Computed values

When alpha-GeSe (space group Pnma, orthorhombic) is calculated with PET-OMATPES (a learned potential that was trained on r2SCAN), at its own relaxed structure and not DFT's, the mean atomic volume is 24.6 Å³/atom. As measured, it has a volume of 22.91 Å³/atom (diffraction).
When claudetite (As2O3) (space group P21/c) is calculated with r2SCAN, the mean atomic volume is 16.3 Å³/atom. In the lab, it shows a volume of 16.34 Å³/atom (298 K, diffraction).